Calculated properties

Compound	Space group	Method	Volume per atom [A^3/atom]	experiment
Zn2In2S5	R3m	r²SCAN+rVV10	21.8	volume = 22.00 Å³/atom (diffraction)
AlHSe	No. 11	r²SCAN+rVV10	17.3	-